Computed values

compound & symmetry & system & functional & remark & result & measured \\
\hline
(1 0 0)-oriented Sc$_{4}$Bi$_{2}$O surface & I4/mmm, no. 139 & 6.4 Å film & LDA & doubtful: it includes the strain energy of another functional's geometry & surface energy γ 1.21 J/m² & - \\
LaFe$_{4}$Al$_{8}$ & I4/mmm, no. 139 & neutral missing Al atom (10-fold site), 26-atom cell & HISS & doubtful & net spin magnetic moment per cell 20.59 μ_B & - \\
(0001)-oriented D024 ZrPt$_{3}$ surface & P6$_{3}$/mmc, no. 194 & 11.5 Å film & SG4 & - & calculated band gap E$_{g}$ 0.00 eV & - \\
HfSHBr & - & sheet & TASK & - & calculated largest energy gap near the Fermi level 3.284 eV; calculated occupied-unoccupied gap 3.284 eV & - \\
Zn$_{2}$BiVO$_{6}$ & P-1, no. 2 & substitutional Ge impurity at the Bi site, 1 in 4 & HSE06 & - & calculated largest energy gap near the Fermi level 2.144 eV; calculated occupied-unoccupied gap 2.144 eV; net spin magnetic moment per cell 1 μ_B; largest atomic spin magnetic moment 0.166 μ_B & undoped Zn2BiVO6 (P-1): band gap 2.4 eV (powder, diffuse reflectance) \\
Ti4RuAlN2 & P-6m2 & Sb substituting for Ru, 1 in 4 & r²SCAN & doubtful & substitution energy -0.28 eV & - \\
Ag$_{2}$Cu$_{3}$NiSn$_{2}$ & Pm, no. 6 & neutral Cu-on-Ag antisite defect (next to 2 Ag, 6 Cu and 4 Sn), 32-atom cell, from the pure elements & PBEsol & - & defect formation enthalpy ΔH$_{f}$ -0.16 eV & - \\
ScIn2CrS6 & R3 & neutral Sc-on-In antisite (site 1 of 2), 40-atom cell, from the pure elements & PET-OMat-S (machine-learned potential) & - & defect formation enthalpy ΔH$_{f}$ -3.37 eV & - \\
InGa5N5Sb & P3m1 & neutral N vacancy (site 1 of 5), 36-atom cell & HSE06 & - & mean density of states in a window of roughly ±0.4 eV centred on E$_{F}$ 0.076 states/eV per atom & - \\
CuAg3Bi2O8 & P-1 & - & PBEsol+DMFT & - & largest long-lived d-shell local moment in the paramagnetic state 0.000 μ_B; max. instantaneous d moment 0.267 μ_B & - \\
CoCu2Al4 & R-3m & - & PBEsol & - & E$_{f}$ -0.15 eV atom⁻¹ & - \\
Bi$_{3}$SbSe$_{3}$ & P2$_{1}$/m, no. 11 & substitutional Mg impurity at the Bi site (next to 1 Sb and 5 Se), 1 in 12 & HSE06 & doubtful: it includes the strain energy of another functional's geometry & substitution energy -1.03 eV & - \\